Calculated properties

Compound; Space group; Functional; Bulk modulus [GPa]; measured
Nb3C2; Fddd; r2SCAN+rVV10; 241; -
α-Si3N4; P31c; r2SCAN meta-GGA; 240; bulk modulus 248 GPa (α, polycrystal)
SnCdAg2Te4; I-42m; r2SCAN+rVV10; 44; -
Cd4ZnS5; Cmc21; r2SCAN+rVV10; 66; -
α-PbO2-type SnO2; -; r2SCAN+rVV10; 204; bulk modulus 199 GPa (powder, X-ray diffraction in a diamond anvil cell)
sulvanite-type TaCu3Se4; P-43m; r2SCAN meta-GGA; 38; -
Zr2Y3N4; C2/m; r2SCAN meta-GGA; 160; -
PdRb3O2; Pnnm; r2SCAN meta-GGA; 23; -
SrNi4O8; R-3m; r2SCAN+U; 102; -
Hf4Co; Cmcm; r2SCAN meta-GGA; 117; -
CoSr4SbO8; Cmmm; r2SCAN+U+rVV10; 122; -
MoV3O6; R32; r2SCAN+rVV10; 218; -
TaGa2; Pnma; r2SCAN meta-GGA; 153; -
SnZrO4; P2/c; r2SCAN meta-GGA; 183; -
Cu3P2O8; P-1; r2SCAN+U; 94; -
Ni2N; P4/mmm; r2SCAN+rVV10; 256; -
CaB2C6; P6/mmm; r2SCAN+rVV10; 143; -
Li2Cr(CO3)(PO4); P21; r2SCAN+U; 81; -
Co2YB2C; I4/mmm; DFT (PBEsol); 215; -
Ta3TiB8; P6/mmm; r2SCAN meta-GGA; 301; -
Y4BiSe2; Cmcm; r2SCAN meta-GGA; 71; -
MgCaF4; C2/c; r2SCAN meta-GGA; 85; -
Bi3SbSe6; P21/m; r2SCAN+rVV10; 31; -
GaTi3O; Cmcm; r2SCAN meta-GGA; 166; -